First-principles data

We ran SCAN on CrI2 (chromium(II) iodide) (space group P21) (biaxially strained by +3% in the (010) plane) and found that its net magnetic moment μ is 0.00 μB per atom.
We ran LAK on Fe4Co3Pt (space group Cmmm) and found that its net magnetic moment μ is 2.32 μB per atom.
We ran PBE on CeTiO2S (space group P4/mmm) and found that its net magnetic moment μ is 0.24 μB per atom.
We ran revPBE on Sc2Fe17C3 (space group R-3m) and found that its net magnetic moment μ is 1.36 μB per atom.
We ran r2SCAN on InVO4 (indium vanadate) (space group Cmcm) and found that its net magnetic moment μ is 0.00 μB per atom.
When CsMnCl3 (space group R-3m) is calculated with WC (remark: not the ground state), the net magnetic moment μ is 1.00 μB per atom.
When SrCoTl4 (space group Cmcm) is calculated with PBE, the net magnetic moment μ is 0.00 μB per atom.
We ran PBEsol on bcc iron and found that its net magnetic moment μ is 2.10 μB per atom. Experiment gives Fe (Im-3m) a saturation moment per atom of 2.216 μB (α, bcc).
We ran PBE on hexagonal BaVSe3 (space group P63/mmc) (+2% biaxial (0001) strain at constant perpendicular cell length) (remark: doubtful: the k-mesh, or the interpolation on it, may be too coarse) and found that its net magnetic moment μ is 0.16 μB per atom.
We ran LDA on FeCoPtNi (space group Pmmm) and found that its net magnetic moment μ is 1.34 μB per atom. In the lab, Fe0.25Co0.25Ni0.25Pt0.25 (alloy, Fm-3m) shows a saturation moment per atom of 1.464 μB (magnetization isotherm at 50 K).
We ran r2SCAN on CoCu3 (space group P4/mmm) and found that its net magnetic moment μ is 0.45 μB per atom.
We ran vdW-DF-C09 on CrTaO4 (chromium tantalate) (space group I41md) (biaxially strained by +2.4% in the (110) plane) and found that its net magnetic moment μ is 0.50 μB per atom.
When LiGaVS4 (space group Imma) (biaxially strained by +3% in the (100) plane) is calculated with PBE, the net magnetic moment μ is 0.16 μB per atom.
We ran PBE+U on Ge2FeVO6 (space group C2/c) and found that its net magnetic moment μ is 0.00 μB per atom.
When Co2WMoO8 (space group P2) (uniaxially strained by -3.6% along [100], zero transverse strain) is calculated with PBEsol+U, the net magnetic moment μ is 0.50 μB per atom.
When RbMoIn2F6 (space group Fm-3m) is calculated with r2SCAN, the net magnetic moment μ is 0.30 μB per atom.
We ran WC on RuOs (space group Cmmm) (at the lattice parameters of RuFe) and found that its net magnetic moment μ is 0.00 μB per atom.
When Li2FeCuO4 (space group I-4m2) is calculated with r2SCAN, the net magnetic moment μ is 0.65 μB per atom.
We ran PBE+U on BaMnO3 (barium manganite) (space group R3m) and found that its net magnetic moment μ is 0.20 μB per atom.
We ran AM05 on MnBi (manganese bismuth) (space group P63/mmc) (-2.25% biaxial (11-20) strain at constant perpendicular cell length) and found that its net magnetic moment μ is 1.65 μB per atom. Experiment gives MnBi (P63/mmc) a net moment of 2.05 μB/atom (at 5 K, by magnetometry, on a single crystal).
When antiperovskite Co3InN (+2% axial strain in the [111] direction) is calculated with RPBE, the net magnetic moment μ is 0.60 μB per atom.
We ran revPBE on FeSi (iron monosilicide) (space group Fm-3m) (remark: not the ground state) and found that its net magnetic moment μ is 0.68 μB per atom. Experimentally, FeSi (phase not stated) has a saturation moment per atom of 0.1 μB (5 K, disordered alloy, per Fe atom, magnetisation measurements).
When Ti2NbCo2Al3 (space group Pmm2) (-1.2% uniaxial strain along [100]) is calculated with PBE, the net magnetic moment μ is 0.15 μB per atom.
When Ni (nickel) (space group Fm-3m) (magnetic ordering: ferromagnetic) is calculated with PBEsol, the net magnetic moment μ is 0.61 μB per atom. Experiment gives Ni (Fm-3m) a saturation moment per atom of 0.605 μB.